Computed values

[HSE06] Sr6PbFe4O10Cl6 (space group P-4m2), carriers: holes (remark: or more, without spin-orbit coupling): hole mass in HSE06, in the heaviest direction = 50 mₑ
[HSE06] triclinic NaPTeO₅ (space group P1̄, No. 2): calculated least direct gap = 5.13 eV; vs measured: band gap 3.83 eV (powder, 298 K, UV-vis-NIR diffuse reflectance)
[r²SCAN] Sn2GeO6 (space group P42/mnm): net moment = 0.00 μB/atom
[HSE06] monoclinic Pd₃Pt₅Se₈ (space group P2/m, No. 10): volume = 19.8 Å³/atom
[r2SCAN+rVV10] hexagonal Ag₃Au₂Sb (space group P6̄2m, No. 189): energy of formation = 0.02 eV/atom
[r2SCAN+rVV10] rhombohedral ThMg₄As₄ (space group R3̄m, No. 166): calculated band gap = 1.00 eV
[r2SCAN+rVV10] monoclinic Zr₂Se₃ (space group C2/m, No. 12): net moment = 0.00 μB/atom
[r2SCAN+U] orthorhombic NaCaPO₄ (space group Cmcm, No. 63): density = 2.99 g/cm³; vs measured: NaCaPO4 (buchwaldite): density 3.21 g/cm³
[r2SCAN+rVV10] rhombohedral ZnGe₂Se (space group R3m, No. 160): energy of formation = -0.29 eV/atom
[r²SCAN] orthorhombic GdTaO₃ (space group Amm2, No. 38): bulk modulus = 177 GPa
[r²SCAN] trigonal Sc₆N₇ (011̄4) (space group P3̄m1, No. 164): work function = 2.89 eV
[r²SCAN] B20 CoSi: energy of formation = -0.48 eV/atom; vs measured: formation enthalpy -24 kcal/mol (FeSi type)
[r²SCAN] triclinic Li₃MgSbO₅ (space group P1̄, No. 2): density = 4.35 g/cm³, cohesive energy = 4.53 eV/atom
[DD-r2SCANH with spin-orbit coupling] anatase HfO2 (space group I41/amd): excess of the least direct gap over the band gap by DD-r2SCANH = 0.23 eV
[r2SCAN+rVV10] rhombohedral CsGeI₃ (remark: without LO-TO splitting): top optical phonon = 133 cm-1
[r²SCAN] tetragonal Cs₂AlTe₂I (112) (space group I4̄m2, No. 119): surface energy = 0.18 J/m2
[r²SCAN] trigonal SrSiTeO₆ (space group P312, No. 149): electronic permittivity = 3.12, lowest optical vibration at Γ = 128 cm⁻¹, highest vibration at Γ, with the longitudinal shift = 826 cm⁻¹
[r²SCAN] SnBrF (space group Pnma): shear modulus = 9 GPa, Young's modulus = 23 GPa
[r²SCAN] monoclinic Ca₂CrRe₂O₁₂ (space group P2₁, No. 4): energy of formation = -2.26 eV/atom
[r2SCAN+rVV10] orthorhombic AuIn₃Te₅ (space group C222, No. 21): lattice thermal conductivity in its best direction at 300 K by the Boltzmann equation in r2SCAN = 0.43 W/(m K)
[r2SCAN+rVV10] monoclinic KSb₃S₅ (space group P2₁/c, No. 14) (remark: without LO-TO splitting): top optical phonon = 347 cm-1
[r²SCAN] orthorhombic Lu₃GaSe₂ (space group Immm, No. 71): phonon-limited resistivity at 300 K = 24.0 μΩ cm
[Boltzmann equation in r2SCAN+U] triclinic KFePtO₄ (space group P1̄, No. 2): share of the lattice thermal conductivity that is tunnelling between modes at 300 K by the Boltzmann equation in r2SCAN+U = 3.81 %, mean width of the phonons, as a share of their frequency, in r2SCAN+U at 300 K = 1.5 %
[r2SCANh] InGa2N3 (space group Imm2): volume = 12.5 Å³/atom
[r2SCANh] orthorhombic Zn₃Te₂S (space group Cmc2₁, No. 36): volume = 25.2 Å³/atom
[r2SCAN+rVV10] tetragonal KAlTe₂ (space group I4/mcm, No. 140): shear modulus = 16 GPa, Young's modulus = 39 GPa
[HSE06] trigonal BaB₃N₃F₂ (space group P321, No. 150): calculated least direct gap = 5.96 eV, calculated band gap with spin-orbit coupling = 5.88 eV
[r²SCAN] orthorhombic CaIn₂SnN₄ (space group Pmn2₁, No. 31): bulk modulus = 124 GPa
[r²SCAN] orthorhombic Cs₂Te₂S (space group Pnma, No. 62): volume = 41.9 Å³/atom
[r2SCAN with the gap of HSE06, with independent particles] GaHfNbO6 (space group P21/c): film's extinction coefficient k at 193 nm = 0.91, film's refractive index n at 193 nm = 2.81
[r2SCAN+rVV10] cubic ordered Mg₀.₂₅Hg₀.₇₅Se (210) (space group P4̄3m, No. 215): surface energy = 0.37 J/m2
[r2SCAN+U] monoclinic KGaV₂O₇ (space group P2₁, No. 4): shear modulus = 13 GPa, Young's modulus = 32 GPa